Simulation summary

formula  space group  system  functional  result  observed
MoWO6  P4mm  -2.4% uniaxial strain along [110]  r2SCAN  strain averaged over the two transverse directions 0.729 %  -
Hf2ZrMoSe8  C2/m  -  HSE06  computed energy band gap 0.00 eV  -
Cu2HgSnS2Se2  Fmm2  -  LDA  computed energy band gap 0.00 eV  -
LaNi2S4  I41/a  spins ferromagnetic  PBEsol  mean atomic volume 18.5 Å3/atom  -
R-niobium(V) oxide  -  +1.2% uniaxial strain along [001]  vdW-DF3-opt1  computed direct gap Eg,dir 2.906 eV  unstrained Nb2O5 (orthorhombic T-phase, Pbam): band gap 3.42 eV (powder, UV-vis spectroscopy)
CdPt2Al  P4/mmm  on the lattice of MgPt2Al  SevenNet-l3i5 (machine-learned potential)  B0 209 GPa  -
rhombohedral BiAlO3  -  +1.2% uniaxial strain along [11-20]  MS2  computed energy band gap 3.03 eV  -
neodymium cuprate  I4/mmm  -  PBEsol  net magnetization 0.80 μB per atom  -
CsRbZn2SbP  P-3m1  -  r2SCAN  mean atomic volume 31.5 Å3/atom  -
Mg2HfZrN4  P2/m  +2% biaxial strain in the (001) plane  rev-vdW-DF2  reciprocal of the direction-averaged inverse hole effective mass 0.498 mₑ  -
Hg6SSeTe4  P3m1  -  MACE-MPA-0 (machine-learned potential)  B0 36 GPa  -
Fe5Co2  C2/m  +3% uniaxial strain along [010], other dimensions held  PBEsol  average nearest-neighbour interatomic distance 2.443 Å; shortest center-to-vertex distance in the Fe coordination polyhedron 2.442 Å; longest Fe bond length in the first coordination shell 2.461 Å  -